Calculated properties

YB₂C₂ [P4/mbm], titanium replacing yttrium (TiY), 1 of 8 replaced by PBE → a 5.340 Å, c 3.513 Å, average of the 16 shortest interatomic distances from the doping site 2.651 Å, relative variation of the volume per atom -2.124 %
Sn₂ZrHf₃O₂ [C2] by SCAN → computed bandgap 0.00 eV
ZnHgTe2 [R3m], (11-20) surface, 6.8 Å film by r²SCAN+rVV10 → ionization energy 5.36 eV
MoWS₂Te₂ [P3m1], bismuth replacing tellurium (BiTe) (next to 3 Mo), 1 of 8 replaced by SevenNet-l3i5+D3(BJ) (machine-learned potential) → ΔE_sub 0.92 eV
Ca₂As [I4/mmm], (100) facet, t_film = 4.6 Å by PBE → computed Eg^dir 0.542 eV
ordered Hf₀.₈Zr₀.₂C [C2/m], (100) facet, t_film = 18.9 Å by r2SCAN (remark: doubtful: it includes the strain energy of another functional's geometry) → specific surface energy 4.26 J m-2
hcp Mg, neutral single vacancy (VMg), supercell size: 36 atoms, reference: pure elements by r2SCAN (remark: doubtful: it includes the strain energy of another functional's geometry) → E_f 0.99 eV [experiment: Mg (hcp, P63/mmc): vacancy formation energy = 0.81 eV]
VCrO₃ [R3c], neutral vanadium monovacancy (v_V), cell size N_atoms = 40 by PBEsol → average outward movement of the atoms coordinating the defect site 0.139 Å, largest displacement magnitude among host-lattice atoms 0.156 Å
B2 MgY [Pm-3m], (110) surface, 16.1 Å film by LDA → average DOS within approximately ±0.2 eV of the Fermi level 1.230 states/eV per atom
Al₄Te₂SeS, iodine replacing sulfur (IS) in a sheet, 1 of 4 replaced by SevenNet-0 (machine-learned potential) → ΔE_sub 0.32 eV
Fe2Co5 [C2/m] by PET-OMat-S (machine-learned potential) → heat of formation 0.03 eV/atom
monoclinic AlGaO₃ [C2/m], chlorine replacing oxygen (ClO) (next to 3 Al and 1 Ga), doped with 16.7% chlorine by PBE+D3(BJ) → computed max. energy gap near EF 0.298 eV, computed HOMO-LUMO gap 0.000 eV [experiment: AlGaO3 (alloy, R-3c): band gap = 6.45 eV (film, XPS energy-loss onset)]
TiZrO4 [I41/a] by SevenNet-l3i5 (machine-learned potential) → heat of formation -3.17 eV/atom [experiment: TiZrO4 (Pbcn): formation enthalpy = -2024.1 kJ/mol (298 K)]
HfSeTe [P3m1], 2D form, 3-layer-thick film by PBE+D3(BJ) → mean NN distance 2.737 Å, thickness between the outermost atoms 16.15 Å, average interlayer spacing 6.382 Å
Ge₂Sb₄SeTe₇ [Cm] by r²SCAN+rVV10 → computed bandgap 0.27 eV
NbTa₂C₃ [I4/mmm] by PBEsol → heat of formation -0.67 eV/atom
NiIrGeSi [Pmm2], (110) facet, t_film = 4.5 Å by LDA → work function 5.19 eV
CoMo₂S₄ [C2/m], (100) facet, t_film = 5.5 Å by PET-OMat-S (machine-learned potential) → specific surface energy 2.29 J m-2
Zn₄CdMgO₆ [P1], nitrogen replacing oxygen (NO) (site 2 of 6), 1 of 12 replaced by HSE06 → computed max. energy gap near EF 1.556 eV, computed HOMO-LUMO gap 0.000 eV, total spin magnetic moment of the cell 1 Bohr magnetons, highest spin magnetic moment among all atomic sites 0.408 Bohr magnetons
ordered MgTe₀.₂₅S₀.₇₅ [Pm-3m] by PET-OMAD-S (machine-learned potential) → bulk modulus K 65 GPa
Ba₂N [R-3m], (11-20) facet, t_film = 9.8 Å by r2SCAN → specific surface energy 0.34 J m-2
MnP-type PtGe, (010) facet, t_film = 7.5 Å by PET-OMat-S (machine-learned potential) → specific surface energy 1.02 J m-2
PtSTe, 2D form by r2SCAN (remark: doubtful) → hole effective mass (harmonic mean over directions) 1.024 m_e
Hg₂K, (110) surface slab, approximately 9 Å thick, with Ag on the outermost Hg sites by PBEsol → mean NN distance 3.004 Å, thickness between the outermost atoms 7.048 Å, substituent–host nearest-neighbor distance in the film 2.760 Å